formula  space group  system  method  remark  result  expt.
As1 Bi2 Nb2 Ta1  Imm2, no. 44  -  GGA-PBEsol  -  wavenumber of the lowest-lying optical phonon at the Brillouin zone centre (negative if imaginary) 27.74 cm^-1  -
Cs2KMoCl6  Fm-3m  -  GGA-PBEsol  without LO-TO splitting  ω_max(Γ) 314 cm^-1  -
Mo1 S1 Te1  Cm, no. 8  uniaxial strain ∥ [010]: -3%  PET-OMat-S+D3(BJ) (machine-learned potential)  without LO-TO splitting  ω_max(Γ) 423 cm^-1  -
Mg6 Ni1 Pd4 Pt1  I4/mmm, no. 139  uniaxial strain ∥ [001]: +0.8%  AM05  -  DOS near EF (about ±0.4 eV) 0.310 states/eV per atom  -
Al2 Mo3  P4/mbm, no. 127  -  vdW-DF-cx  -  calculated band gap 0.00 eV  -
Ag1 Li2 P1 S4  I-42m, no. 121  -  r²SCAN  -  formation energy -0.83 eV per atom  -
SrZnO2  R-3m  +2% biaxial strain in the (10-10) plane, other dimensions held  r2SCAN+D4  -  ΔE vs. the undeformed cell 8.640 meV per atom; mean in-plane normal stress in the tension-positive convention 3.569 GPa  -
Cu1 S6 Y3  P-1, no. 2  -  MACE-MPA-0 (machine-learned potential)  without LO-TO splitting  ω_max(Γ) 339 cm^-1  -
Sc2Hf2BiSb  I4mm  -  PET-OMat-S (machine-learned potential)  -  G_Hill 30.87 GPa; Young's modulus (Voigt–Reuss–Hill average) 82.31 GPa; elastic constant C11 111.6 GPa; elastic constant C12 72.06 GPa; elastic constant C13 58.33 GPa; elastic constant C33 140.8 GPa  -
Al5 Cu1 Ni4  P4/mmm, no. 123  -  r²SCAN  -  ab-plane electron-phonon resistivity at room temperature 6.204 micro-ohm cm; phonon-induced electrical resistivity in the c direction at room temperature 8.050 micro-ohm cm; electron-phonon coupling parameter 0.265; electron mean free path (EMFP) at room temperature 17.97 nm  -
Pd1 V1  P4/nmm, no. 129  -  LDA  -  DOS near EF (about ±0.4 eV) 1.054 states/eV per atom  -
CaMg2Cd2  I4/mmm  on the lattice of CaMg2Zn2  GGA-PBEsol  -  wavenumber of the lowest-lying optical phonon at the Brillouin zone centre (negative if imaginary) 76.73 cm^-1  -
Co3 Ga4 V1  P4/mmm, no. 123  -  HSE  -  elastic constant C33 244.1 GPa; elastic constant C44 128.4 GPa; polycrystalline Poisson's ratio ν (Hill average) 0.284; longitudinal acoustic velocity (polycrystalline average) 6.044 km s⁻¹; vt (polycrystal) 3.319 km s⁻¹; θD from elastic constants 480.7 K  -
Ca1 O3 Sn1  R-3, no. 148  uniaxial strain ∥ [11-20]: -1%  r²SCAN  -  ΔE vs. the undeformed cell 0.708 meV per atom; applied uniaxial stress (σ > 0 for tension) -1.680 GPa  -
S2 Se2 Te1 Ti1  P-1, no. 2  ε_biax = +3.6% in the (100) plane, all other strains zero  optPBE-vdW  -  calculated lowest direct bandgap 0.306 eV  -
Cu4 Ge1 S8 Si1 Zn2  Pm, no. 6  -  SevenNet-l3i5 (machine-learned potential)  -  incompressibility 72 GPa  -
Ga1 Ni2 Ti3  P4/mmm, no. 123  -  LDA  -  volume 13.3 Å³ per atom  -
Ag2 Fe2 Se1 Te3  C2, no. 5  -  HISS  not the ground state  net magnetization 0.75 μB/atom  -
Ni2In-type MnCoGe  -  uniaxial strain ∥ [11-20]: -3%  SevenNet-0 (machine-learned potential)  -  volume 12.3 Å³ per atom  -
Ag4 P2 Sr1  R-3m, no. 166  -  MS-B86bl  -  formation energy -0.27 eV per atom  -
W3Ge  Pm-3n  on the lattice of Cr3Ge  r²SCAN  -  wavenumber of the lowest-lying optical phonon at the Brillouin zone centre (negative if imaginary) 158.7 cm^-1  -
Al1 B1 Cu2 S4  I-4, no. 82  biaxial ε∥ = +0.8%, (001) plane  r²SCAN  without LO-TO splitting  ω_max(Γ) 599 cm^-1  -
Cd1 Hg1 Mg2 Se4  I-4, no. 82  -  r²SCAN  -  volume 27.7 Å³ per atom  -
Be4 Cd1 S2 Se3  Imm2, no. 44  uniaxial strain ∥ [010]: +3%  r²SCAN  -  low-frequency dielectric constant 8.8  -
Al2 Hf1 Ti1  P4/mmm, no. 123  -  r²SCAN  -  formation energy -0.42 eV per atom  -
HfTiRh6  P4/mmm  -  r²SCAN  -  mass density 12.09 g/cm3; average distance from each atom to its closest neighbor 2.703 angstrom; cell length a 5.478 angstrom; cell parameter along the c axis 3.862 angstrom; average nearest-neighbor distance at the 12-coordinate Ti site 2.716 angstrom  -
Mo  Pm-3n  -  GGA-PBEsol  -  ρ(300 K) 20.3 micro-ohm cm  Mo (Im-3m): resistivity = 5.34 μΩ cm (polycrystal, 293 K, handbook value)
S1 Se3 Sn1 W1  Pmn21, no. 31  -  rVV10  -  formation energy -0.23 eV per atom  -
half-Heusler TiIrSb  F-43m  at 2 GPa  SevenNet-0 (machine-learned potential)  -  wavenumber of the lowest-lying optical phonon at the Brillouin zone centre (negative if imaginary) 130.4 cm^-1  -
Ag1 Al1 Hg2 Te4  I-42m, no. 121  at 1.5 gigapascals  HSEsol  -  wavenumber of the lowest-lying optical phonon at the Brillouin zone centre (negative if imaginary) 24.74 cm^-1  -
Cu1 Si2 Zr1  P4/nmm, no. 129  -  MACE-MPA-0 (machine-learned potential)  without LO-TO splitting  ω_max(Γ) 328 cm^-1  -
Al2 Hf1 V1  I4/mmm, no. 139  -  HSE  -  wavenumber of the lowest-lying optical phonon at the Brillouin zone centre (negative if imaginary) 33.21 cm^-1  -